Crystal  Space group  Case  Method  Remark  Result  experiment
AgPdSn  I4/mmm  -  GGA-PBEsol  -  cell volume per atom 18.2 Å³ per atom  -
trigonal LaYO$_3$ (lanthanum yttrium oxide)  P3m1, no. 156  +3% uniaxial strain along [11-20]  GGA-PBEsol  -  cell volume per atom 14.7 Å³ per atom  -
hexagonal BiSbS$_4$  P$\bar{6}$m2, no. 187  -  LDA  -  density of states within about 0.2 eV of the Fermi energy 0.635 states/eV per atom  -
rock-salt TiN  -  +0.75% uniaxial strain along [110]  GFN1-xTB (tight binding)  -  cell volume per atom 9.2 Å³ per atom  unstrained TiN (Fm-3m): volume = 9.49 Å³/atom (diffraction)
CuPt-ordered CuGaS$_2$  -  -  PET-MAD-S 1.6 (machine-learned potential)  -  total energy with respect to the I$\bar{4}$2d structure 194.1 meV/atom  -
ordered In$_{0.5}$Ga$_{0.5}$S$_{0.5}$Se$_{0.5}$  -  isolated sheet  GGA-PBE  doubtful  electron affinity χ 4.61 eV  -
KBBF (KBe$_2$BO$_3$F$_2$)  -  -2.25% biaxial strain in the (0001) plane, other dimensions held  PBE0@PBE  -  theoretical VBM–CBM gap 8.58 eV  unstrained KBe2BO3F2 (R32): optical gap = 8.43 eV (UV absorption edge)
orthorhombic ordered InSe$_{0.125}$S$_{0.5}$Te$_{0.375}$  Cmm2, no. 35  +1.5% uniaxial strain along [001], other dimensions held  GGA-PBEsol  -  average nearest-neighbor distance 2.771 Å; shortest bond length from In to its first coordination sphere 2.499 Å; longest center-to-vertex distance in the In coordination polyhedron 4.272 Å  -